First-principles data

aragonite-type lanthanum orthoborate / DFT (PBE) / density: 5.19 g/cm³ / energy above competing phases: -74 meV/atom / cohesive energy: 7.06 eV/atom; vs measured: LaBO3 (high-temperature monoclinic, P21/m): density = 5.12 g/cm³ (X-ray density)
perovskite sodium magnesium hydride / G0W0@r2SCAN, before the exciton / calculated band gap by G0W0, before the exciton: 6.19 eV
potassium bromate [R3m] / r2SCAN+rVV10 / density: 3.43 g/cm³ / cohesive energy: 2.91 eV/atom; vs measured: density = 3.27 g/cm³
Cs3TaS4 [I-43m] / r2SCAN+rVV10 / volume: 36.2 Å³/atom; vs measured: Cs3TaS4 (Pnma): volume = 35.46 Å³/atom (153 K, diffraction)
AgAuS2 [P42/mmc] / HSE06 hybrid DFT / volume: 22.2 Å³/atom
LuSbO4 [Cmc21] / r2SCAN meta-GGA / formation energy: -2.48 eV/atom
Sc2CCl2 [R-3m] / HSE06 hybrid DFT / calculated least direct gap: 2.03 eV
Al2PbAs2Se [R3m] / r2SCAN meta-GGA / net magnetic moment: 0.00 μB/atom
Y3CuGeSe7 [P63] / a learned potential, harmonic, on a structure that the potential relaxed and DFT didn't / lowest optical phonon at Γ (negative if imaginary) by a learned potential: 49 cm⁻¹ / highest phonon at Γ without the LO shift by a learned potential: 320 cm⁻¹ / lowest phonon among the waves that double the cell (negative if imaginary) by a learned potential: 41 cm⁻¹ / most imaginary phonon (negative, or 0 if there is none) by a learned potential: 0 cm⁻¹ / top of the phonon spectrum by a learned potential: 327 cm⁻¹ / mean phonon frequency by a learned potential: 152 cm⁻¹
SrGdMnO4 [I4mm], double counting: following, kelvin: 600 / PBEsol+DMFT at 600 K, paramagnetic / paramagnet's gap by DMFT: 0.6 eV / paramagnet's largest lasting local moment along one axis by DMFT: 3.8 μB / largest instantaneous local moment along one axis by DMFT: 3.92 μB
MgBeSi3C4 [P3m1] / DFT (PBE) / formation energy: -0.07 eV/atom
MnOsF7 [P3m1] / r2SCAN+U / net magnetic moment: 0.22 μB/atom
LuGeSe3 [R-3] / r2SCAN+rVV10 / net magnetic moment: 0.00 μB/atom
Gd6PdGa3 [Cm] / r2SCAN meta-GGA / largest atomic moment: 7.36 μB / magnetisation: 2.15 T / size of the spin polarisation at Fermi level: 3 % / lead of parallel spins over the best other order: 19 meV per magnetic atom
Ni2AlP2 [I4/mmm] / r2SCAN meta-GGA / net magnetic moment: 0.00 μB/atom
lithium nitridoferrate(III) [Ibam] / r2SCAN meta-GGA / largest atomic moment: 2.97 μB / magnetisation: 0.00 T / lead of parallel spins over the best other order: -741 meV per magnetic atom